* B3 TiC: optB88-vdW shear modulus (Hill average) 42.70 GPa, Young's modulus (Hill average) 118.1 GPa, elastic constant C11 196.6 GPa, elastic constant C12 152.8 GPa, elastic constant C44 66.61 GPa [measured: TiC (cubic, Fm-3m): shear modulus = 182 GPa (polycrystal, 293 K, isotropic average from single-crystal data); TiC (phase not stated): Young's modulus = 450 GPa (fibre, tensile modulus)]
* CaZn₂P₂ (space group P3̄m1), +1.5% biaxial strain in the (11-20) plane, other dimensions held: GGA-PBEsol calculated band gap 0.7 eV
* Pd6Ge2Si (space group P-62m), P-62m order with 50% unlike pairs: r²SCAN density of states within about 0.4 eV of the Fermi level 0.231 states/eV per atom
* Ba₂CaTi₃O₉ (space group P3̄m1): r²SCAN (remark: doubtful) hole mass (harmonic mean over directions) 1.184 m_e
* Na2Hg2CS (space group P-6m2): MACE-MPA-0 (machine-learned potential) (remark: doubtful: it relaxed to a cell whose proportions differ from the given one's by over 8%) formation energy 0.4 eV per atom
* Al₅P₂As₂Sb (space group Imm2): GGA-PBEsol transverse speed of sound in a polycrystal 3.381 km/s, elastic Debye temperature 394.3 K
* Hf₂TiMoSi₄ (space group Pmmm): GGA-PBEsol (remark: doubtful: it includes the strain energy of another functional's geometry) formation energy -0.4 eV per atom
* rock-salt InN (space group Fm3̄m): SCAN shear modulus (Hill average) 112.2 GPa, Young's modulus (Hill average) 282.9 GPa, elastic constant C11 309.1 GPa, elastic constant C12 141.1 GPa, elastic constant C44 136.2 GPa
* GeSb2S4 (space group R3m), -2.4% biaxial strain in the (0001) plane: rev-vdW-DF2 (remark: doubtful: the gap is so narrow that the bands may be crossed or inverted) calculated smallest direct gap 0.179 eV
* layered Li₂MnO₃, +1.6% uniaxial strain along [010], other dimensions held: PBE+U (remark: doubtful) mean electron effective mass 2.81 electron masses
* AuCuZn₂ (space group Fm3̄m), on the lattice of AuAgZn2: PW91 density of states within about 0.2 eV of the Fermi level 0.262 states/eV per atom, mean Fermi velocity 13.36 10⁵ m/s
* ZrTiNb2N4 (space group R3m), +2% biaxial strain in the (0001) plane, other dimensions held: optB86b-vdW density of states within about 0.2 eV of the Fermi level 0.421 states/eV per atom
* thenardite (Na₂SO₄) (space group Fddd): WC (remark: doubtful) hole mass (harmonic mean over directions) 4.073 m_e
* Mg2ZrTiO6 (space group P4/mmm): r²SCAN (remark: without LO-TO splitting) highest zone-center phonon frequency 876 cm⁻¹
* Ca₂AuScO₄ (space group P4/mmm): GGA-PBE density of states within about 0.2 eV of the Fermi level 0.275 states/eV per atom
* HfZrC₂O₈ (space group I4̄m2), at 1.5 GPa: GGA-PBEsol change in volume -0.674 %
* RuNiSi2 (space group Pmn21): GGA-PBE (remark: without LO-TO splitting) highest zone-center phonon frequency 495 cm⁻¹
* cubic PbTiO₃: r²SCAN0 calculated smallest direct gap 3.754 eV
* delta1-MoN: GGA-PBE volume 10 Å³ per atom [measured: MoN (P63mc): volume = 10.01 Å³/atom (diffraction)]
* HfZrSi4N8 (space group Pm): PET-OMAD-S (machine-learned potential) volume 12 Å³ per atom
* 2H-BaMnO₃ (space group P6₃/mmc), +1% biaxial strain in the (10-10) plane: GGA-PBEsol (remark: not the ground state) net magnetic moment 0.6 μB per atom
* LiCO₂ (space group P2₁/c): LDA calculated smallest direct gap 3.323 eV
* CuWMoAl (space group F-43m), on the lattice of TiWMoAl: GGA-PBE density of states within about 0.2 eV of the Fermi level 0.572 states/eV per atom, mean Fermi velocity 4.967 10⁵ m/s, Drude plasma energy (mean over directions) 5.065 eV, resistivity times mean free path, ρλ (mean over directions) 10.28 10⁻¹⁶ Ω m²
* Nb₄AsP₃ (space group Cc), Cc order with 38% unlike pairs: GGA-PBE volume 16 Å³ per atom